{"compound": "ordered Ta0.5Nb0.5Mo4", "space_group": "P4/n, tetragonal", "system": "(2+2) SL", "method": "SevenNet-0 (machine-learned potential)", "shear modulus (VRH average) [GPa]": 33.91, "VRH-averaged elastic modulus E [GPa]": 97.02, "Poisson's ratio (Hill)": 0.430, "longitudinal wave velocity of the polycrystalline aggregate [km s⁻¹]": 5.128, "aggregate shear-wave velocity V_S [km s⁻¹]": 1.792, "Debye temperature from elastic wave velocities [K]": 238.8}
{"compound": "Ag2GaInO4", "space_group": "P2/m, monoclinic", "system": "(1+1) SL", "method": "GGA-PBEsol", "atomic volume [A^3/atom]": 13.2}
{"compound": "Sr2Zn2In4SnPb", "space_group": "P4mm", "system": "2 + 2 superlattice", "method": "HSE", "calculated E_gap [eV]": 0.00}
{"compound": "Cl6GeLiNaPb", "space_group": "R3, rhombohedral", "method": "GGA-PBEsol", "atomic volume [A^3/atom]": 25.3}
{"compound": "CaMgTaN3", "space_group": "C2", "method": "HSE", "mass density [g/cc]": 5.708, "nearest-neighbor distance averaged over all atoms [Å]": 2.062, "lattice parameter a [Å]": 9.986, "unit-cell parameter b [Å]": 6.471, "unit-cell parameter c [Å]": 5.820, "angle between the a and c axes of the conventional cell [deg]": 117.3}
{"compound": "Ag4BaMg6Sr", "space_group": "Pmmm, orthorhombic", "system": "(1+1) SL", "method": "HSE", "calculated E_gap [eV]": 0.00}
{"compound": "Zn2HfSnO6", "space_group": "R3", "system": "2 + 2 superlattice", "method": "MS-B86bl", "electron effective mass [m₀]": 0.29}
{"compound": "CuGeLaZn2", "space_group": "Imm2, orthorhombic", "method": "r²SCAN", "near-Fermi-level density of states (DOS, window half-width ≈ 0.4 eV) [states/eV per atom]": 0.358}
{"compound": "WN2", "space_group": "P-6m2", "method": "r²SCAN", "atomic volume [A^3/atom]": 9.6, "experimental value": "WN2 (R-3m): volume 13.18 Å³/atom (diffraction)"}
{"compound": "NaNbO3", "space_group": "P4mm, tetragonal", "method": "EV93", "median of the energy distribution of optical transitions [eV]": 5.687}
{"compound": "KNb2O6Rb", "space_group": "Amm2, orthorhombic", "system": "(1+1) SL", "method": "SevenNet-l3i5 (machine-learned potential)", "atomic volume [A^3/atom]": 14.1}
{"compound": "BaCaCuGe3Zn4", "space_group": "P-4m2, tetragonal", "system": "(2+2) SL", "method": "r²SCAN", "near-Fermi-level density of states (DOS, window half-width ≈ 0.4 eV) [states/eV per atom]": 0.308}